Within HSE06, Be2O4Si (I-42d, no. 122) is found to have a calculated band gap of 8.05 eV. When Be2O4Si (R-3) is measured, the band gap is 8.5 eV (single crystal, 300 K, estimate from VUV reflection and luminescence excitation spectra).